Computed values

GGA-PBEsol predicts that SrYS2 in No. 166 has a density of 4.37 g/cm³ and a states at Fermi level of 0.34 per eV per atom.
r2SCAN, from the optical spectrum gives Zr2Ag in No. 139 a plasma energy of the free electrons of 3.86 eV.
r²SCAN predicts that MgAl2SnAs4 in No. 82 has an energy of formation of -0.51 eV per atom.
r²SCAN gives Y3ZrC2H4 in No. 164 an energy of formation of -0.73 eV per atom.
Boltzmann equation in PET-MAD, on a structure that the potential relaxed and DFT didn't predicts that Cs2RbCu3P2 in R-3m (temperature: 300) has a mean lattice thermal conductivity at 300 K by the Boltzmann equation in a learned potential of 0.72 W/(m K), a lattice thermal conductivity in its best direction at 300 K by the Boltzmann equation in a learned potential of 0.76 W/(m K), a lattice thermal conductivity in its worst direction at 300 K by the Boltzmann equation in a learned potential of 0.65 W/(m K), a ratio of the best direction's lattice thermal conductivity to the worst's at 300 K by the Boltzmann equation in a learned potential of 1.18, a mean lattice thermal conductivity with one isotope of each element at 300 K by the Boltzmann equation in a learned potential of 0.73 W/(m K) and a mean width of the phonons, as a share of their frequency, at 300 K by the Boltzmann equation in a learned potential of 5.4 %.
HSE gives sulvanite Cu3NbTe4 in P-43m a calculated least direct gap of 2.02 eV.
HSE06 with spin-orbit coupling gives Rb2Zn3Te2Se2 in No. 5 a share of the conduction edge's spins on one axis in HSE06 of 98 %, a spin splitting at the conduction edge in HSE06 of 3 meV, a band gap with spin-orbit coupling in HSE06 of 1.98 eV, a share of the valence edge's spins on one axis in HSE06 of 97 %, a spin splitting at the valence edge in HSE06 of 2 meV and a Rashba coefficient of the conduction edge in HSE06 of 0.27 eV Å.
r2SCAN, of the electrons alone, at long wavelengths predicts that low-temperature GeS2 in No. 43 has a birefringence of 0.197 and a refractive index of 2.199. In experiments on it, the refractive index is 2.25 (orthorhombic, single crystal, least principal value, yellow light).
r²SCAN gives NaTaSeS in No. 156 an energy of formation of -1.20 eV per atom.
a calculation of effective masses (r2SCAN on HSE06's structure, without spin-orbit coupling) predicts that HgSc2O4 in Fd-3m has a distance from the holes' edge to the other spin's of 0.00 eV.
r²SCAN gives BaSrTi2O6 in No. 160 an electronic permittivity by r2SCAN of 5.38. As measured, Ba0.5Sr0.5TiO3 (alloy, Pm-3m) has an electronic permittivity of 5.43 (298 K, square of refractive index, film deposited at 25% OMR, refractive index squared).
r2SCAN+rVV10 gives LaOs2GeSi in No. 129 a field gradient Vzz at La of -20.04 10²¹ V/m², an asymmetry η of the gradient at La of 0.00 and a frequency of ¹³⁹La's highest NQR line of 21.39 MHz.
r2SCAN+rVV10 predicts that CrSBr in No. 59 has a density-of-states mass of the electrons of 3.46 mₑ, an electron mass in the lightest direction of 0.23 mₑ, an electron mass in the heaviest direction of 33.31 mₑ, an electrons' distance to the next band at their edge of 0.00 eV, a density-of-states mass of the holes of 0.87 mₑ and a hole mass in the lightest direction of 0.50 mₑ.
r2SCAN+rVV10 predicts that Cs2LiVCl6 in No. 225 has a largest atomic moment of 1.74 μB, a magnetisation of 0.00 T and a lead of parallel spins over the best other order of -1 meV per magnetic atom.
r2SCAN, for the best-conducting or the mean polarisation gives Mg3Pd3Sn2Ge in No. 44 an energy of the lowest plasmon for the best-conducting or the mean polarisation of 2.75 eV.
HSE gives Na3TaS4 in P-421c a calculated least direct gap of 3.15 eV.
a calculation of effective masses (r2SCAN on HSE06's structure, without spin-orbit coupling) gives KSi2N3 in No. 15 a mean hole mass in r2SCAN of 1.00 mₑ, a density-of-states mass of the electrons of 1.36 mₑ, an electron mass in the lightest direction of 0.59 mₑ, an electron mass in the heaviest direction of 1.17 mₑ, an electrons' distance to the next band at their edge of 0.40 eV and a density-of-states mass of the holes of 2.29 mₑ.
r²SCAN gives BaSrNi2P2 in No. 164 (remark: the magnetic order is undecided) a largest atomic moment of 0.09 μB, a magnetisation of 0.02 T, a size of the spin polarisation at Fermi level of 26 % and a lead of parallel spins over the best other order of 1 meV per magnetic atom.
r²SCAN predicts that BaScO2(OH) in No. 26 has a least principal strain coefficient in a field along the polar axis of -10.0 pC/N, a largest coupling of a shear thickness vibration of 5.6 %, a largest transverse coefficient e31,f of a clamped film of 1.36 C/m² and a largest harvesting figure e31,f²/ε of 7.4 GPa.
GGA-PBEsol predicts that Zr4C3Se in No. 166 has an energy of formation of -1.07 eV per atom.
r²SCAN predicts that PrDyO2Te in P4/nmm (temperature: 300) has a lattice thermal conductivity in its best direction at 300 K by the Boltzmann equation in r2SCAN of 6.50 W/(m K), a mean lattice thermal conductivity with one isotope of each element at 300 K by the Boltzmann equation in r2SCAN of 4.94 W/(m K), a share of the heat-carrying phonons' scattering that is by four-phonon collisions at 300 K by the Boltzmann equation in r2SCAN of 11 % and a free path beyond which half of the heat is carried at 300 K by the Boltzmann equation in r2SCAN of 7.6 nm.
HSE predicts that B1 NaI has a calculated band gap of 4.78 eV. In experiments on NaI (Fm-3m), the band gap is 5.9 eV (rock salt, mostly low-temperature values).
r²SCAN gives Li2BaHgSb2 in No. 156 a volume of 27.1 Å³ per atom.
r²SCAN gives Rb2LiAlF6 in No. 139 a density of 4.01 g/cm³, an energy above competing phases of 24 meV/atom and a cohesive energy of 4.64 eV/atom.
r²SCAN predicts that RbYMo2O8 in Pbcn has a net moment of 0.00 μB per atom.
r²SCAN predicts that Ba2Ge2HF in No. 160 has a volume of 24.0 Å³ per atom.
r2SCAN+rVV10 gives KCuZrS3 in No. 63 a calculated band gap of 0.83 eV. As measured, KCuZrS3 (Cmcm) has a band gap of 1.4 eV (powder, diffuse reflectance).
r²SCAN gives La4BiO4(SO4)(OH)S2 in Pc a volume of 16.2 Å³ per atom.
r2SCAN+D4 gives CdI2-type HfSe2 a volume of 25.7 Å³ per atom.
r2SCAN+rVV10 gives CsBeVO4 in No. 216 a highest vibration at Γ, without the longitudinal shift of 983 cm⁻¹, a strongest Raman line between 120 and 400 cm⁻¹ of 353 cm⁻¹, a scattering efficiency of the strongest Raman line between 120 and 400 cm⁻¹ of 212.1 10⁻⁹ per cm and steradian, a scattering efficiency of all the Raman lines between 120 and 400 cm⁻¹, longitudinal ones aside of 212.1 10⁻⁹ per cm and steradian and a share of the strongest Raman line between 120 and 400 cm⁻¹ in the spectrum's area of 37 %.
r2SCAN+rVV10 gives Th2Sb3Se in No. 99 an energy of formation of -1.22 eV per atom.
PBE, for the best-conducting or the mean polarisation predicts that PdAl2 in No. 225 (wavelength: 633, thickness: 10) has an energy of the lowest plasmon for the best-conducting or the mean polarisation of 2.56 eV.